First-principles data

Hf in Cmcm, no. 63 was studied in GGA-PBE, where its volume equals 22.4 Å³ per atom. Experiment gives Hf (P63/mmc) a volume of 22.35 Å³/atom (diffraction).
CuSnAs2 in I-42d, no. 122 was studied in MACE-MPA-0 (machine-learned potential), where its volume equals 24.8 Å³ per atom.
Within PBE0, Sc7InN8 in C2/m, no. 12 is found to have a theoretical widest gap near the Fermi level of 2.056 eV and a theoretical gap between filled and empty levels of 2.056 eV.
Within GGA-PBEsol, a (101)-oriented film of HfO2 (about 9 Å thick, with S for the outermost O) is found to have a mean distance to the nearest neighbour of 2.236 Å, a height between the outermost atoms of 8.661 Å and a distance from a replaced site to the nearest atom of the rest of the film of 2.536 Å.